{"compound": "(1 0 0) Sn2Pb3SeTe4 surface", "space_group": "Imm2, No. 44", "system": "thickness t = 8.9 Å", "method": "TM", "remark": "doubtful: it includes the strain energy of another functional's geometry", "surface formation energy [J/m^2]": 0.34}
{"compound": "AgPtRu2", "space_group": "Cm, No. 8", "method": "HISS", "density of states within about 0.4 eV of the Fermi energy [states/eV per atom]": 0.615}
{"compound": "Pd5Sn", "space_group": "Cmmm", "system": "(100) surface, 8.0 Å film", "method": "DFT (r2SCAN)", "vacuum work function [eV]": 4.82}
{"compound": "CaF2", "space_group": "Fm-3m", "system": "Nb substituting for Ca, 1 in 8", "method": "DFT (r2SCAN)", "unit cell dimension a [Å]": 5.419, "mean dopant-site bond length (CN = 8) [Å]": 2.317, "atomic volume change ΔΩ/Ω0 [%]": -1.089}
{"compound": "TiTaSi2", "space_group": "R-3m, No. 166", "method": "DFT (r2SCAN)", "density of states within about 0.2 eV of the Fermi energy [states/eV per atom]": 0.559, "average band velocity magnitude at EF [10⁵ m/s]": 4.400}
{"compound": "Ge4Bi3InTe10", "space_group": "Pm, No. 6", "system": "neutral Bi vacancy (site 3 of 3), periodic cell with 36 atoms", "method": "rMS-RPBEl", "density of states within about 0.4 eV of the Fermi energy [states/eV per atom]": 0.350}
{"compound": "VNbTi4Si4", "space_group": "P4/m, No. 83", "method": "DFT (LDA)", "remark": "doubtful: it includes the strain energy of another functional's geometry", "mixing enthalpy with respect to P4/mbm Ti2NbSi2 and P4/mbm Ti2VSi2 [meV per atom]": 7.197}
{"compound": "Co3YO6", "space_group": "C2/m, No. 12", "system": "Ir-for-Co substitution (site 1 of 2), site fraction 1/9", "method": "DFT (r2SCAN)", "substitution energy [eV]": 2.41}
{"compound": "ZnAl2Se4 (zinc aluminum selenide)", "space_group": "I-42m, No. 121", "system": "(1 0 1) face, thickness t = 9.7 Å", "method": "DFT (LDA)", "remark": "doubtful: it includes the strain energy of another functional's geometry", "surface formation energy [J/m^2]": 0.68}
{"compound": "(0 1 0) Co5FeZr6 surface", "space_group": "Cmmm, No. 65", "system": "thickness t = 13.3 Å", "method": "HISS", "vacuum work function [eV]": 3.94}
{"compound": "(1 1 0) TaNiO4 surface", "space_group": "I41md, No. 109", "system": "thickness t = 7.0 Å", "method": "GW (G₀W₀@r²SCAN)", "theoretical band gap Eg [eV]": 1.90}
{"compound": "Ca3SiN3", "space_group": "R-3, No. 148", "method": "DFT (LDA)", "atomic volume [Å³/atom]": 14.7}
{"compound": "Zr3As2", "space_group": "Pnma", "method": "DFT (r2SCAN)", "unit cell dimension a [Å]": 10.59, "cell length b [Å]": 3.764, "c-axis length [Å]": 10.14, "density [g/cm³]": 6.959, "mean nearest-neighbour distance [Å]": 2.729, "minimum distance between any two atoms [Å]": 2.704}
{"compound": "(11-20) NiAs-type titanium monosulfide surface", "system": "thickness t = 11.2 Å", "method": "hybrid DFT (HSE06)", "theoretical band gap Eg [eV]": 0.00}
{"compound": "MgBe2N2", "space_group": "P-3m1", "system": "(10-11) surface, 6.8 Å film", "method": "HISS", "EA [eV]": 0.94}
{"compound": "full-Heusler Co2TiSi", "method": "vdW-DF2", "remark": "doubtful: it includes the strain energy of another functional's geometry", "E_f [eV atom⁻¹]": -0.46, "observed": "formation enthalpy = -245.6 kJ/mol (powder, 298 K, high-temperature direct synthesis calorimetry)"}
{"compound": "ximengite (bismuth phosphate)", "system": "As-for-P substitution, site fraction 1/6", "method": "hybrid DFT (HSE06)", "theoretical widest band gap in the vicinity of the Fermi level [eV]": 5.462, "theoretical energy of the lowest unoccupied state relative to the highest occupied state [eV]": 5.462, "observed": "undoped BiPO4 (P21/c): band gap = 3.92 eV (powder, diffuse reflectance)"}
{"compound": "Sc8Te7Se5", "space_group": "P1, No. 1", "method": "hybrid DFT (HSE06)", "E_f [eV atom⁻¹]": -1.65}
{"compound": "(11-20) MgKSbCl6 surface", "space_group": "P312, No. 149", "system": "thickness t = 10.0 Å", "method": "hybrid DFT (HSE06)", "surface formation energy [J/m^2]": 0.13}
{"compound": "MoNbZrN3", "space_group": "P-3m1, No. 164", "system": "Sn-for-Mo substitution, site fraction 1/8", "method": "PET-MAD-S 1.6 (machine-learned potential)", "substitution energy [eV]": 2.58}
{"compound": "Be2RbF5", "space_group": "C2, No. 5", "system": "Cs-for-Rb substitution, with 12.5% cesium", "method": "hybrid DFT (HSE06)", "theoretical widest band gap in the vicinity of the Fermi level [eV]": 9.272, "theoretical energy of the lowest unoccupied state relative to the highest occupied state [eV]": 9.272}
{"compound": "VTa2NbC4", "space_group": "R3m", "system": "(11-20) surface, 6.2 Å film", "method": "DFT (r2SCAN)", "vacuum work function [eV]": 4.10}
{"compound": "BiNiSe", "space_group": "P213, No. 198", "system": "neutral Se on the Bi site, periodic cell with 24 atoms", "method": "hybrid DFT (HSE06)", "density of states within about 0.4 eV of the Fermi energy [states/eV per atom]": 0.416}
{"compound": "FeSrBa2O6", "space_group": "I4/m, No. 87", "method": "DFT (r2SCAN)", "remark": "doubtful", "atomic volume [Å³/atom]": 14.9}
{"compound": "(1 0 0) GaAu5Ba2 surface", "space_group": "I4mm, No. 107", "system": "thickness t = 9.8 Å", "method": "hybrid DFT (HSE06)", "theoretical band gap Eg [eV]": 0.00}
{"compound": "CdSiPAs", "space_group": "I212121, No. 24", "system": "Ga-for-Si substitution, site fraction 1/10", "method": "DFT (PBEsol)", "theoretical widest band gap in the vicinity of the Fermi level [eV]": 1.095, "theoretical energy of the lowest unoccupied state relative to the highest occupied state [eV]": 0.000}
{"compound": "GaNi2Zr", "system": "thin film exposing the (110) face, ~8 Å thick, outermost Ga replaced by In", "method": "HSE03", "density of states within about 0.2 eV of the Fermi energy [states/eV per atom]": 0.457}
{"compound": "Fe8CrNb3", "space_group": "Cm, No. 8", "method": "DFT (PBEsol)", "remark": "doubtful", "unit cell dimension a [Å]": 8.123, "cell length b [Å]": 4.690, "c-axis length [Å]": 8.115}
{"compound": "(10-10) Sn3Pd2PtY3 surface", "space_group": "P-62m, No. 189", "system": "thickness t = 12.9 Å", "method": "HSEsol", "theoretical band gap Eg [eV]": 0.00}
{"compound": "(1 1 0) InNiPdY surface", "space_group": "F-43m, No. 216", "system": "thickness t = 9.3 Å", "method": "optB86b-vdW", "vacuum work function [eV]": 3.56}
{"compound": "MgZn5S3Se3", "space_group": "Cm", "system": "P substituting for S (next to 2 Mg and 2 Zn), 11.1% P", "method": "hybrid DFT (HSE06)", "theoretical widest band gap in the vicinity of the Fermi level [eV]": 1.918, "theoretical energy of the lowest unoccupied state relative to the highest occupied state [eV]": 0.471, "total spin moment per cell [μB]": 1, "maximum local spin moment [μB]": 0.372}
{"compound": "Mn", "space_group": "R-3m", "system": "(0001) surface, 9.9 Å film", "method": "hybrid DFT (HSE06)", "vacuum work function [eV]": 5.18, "observed": "Mn (I-43m): work function = 4.15 eV"}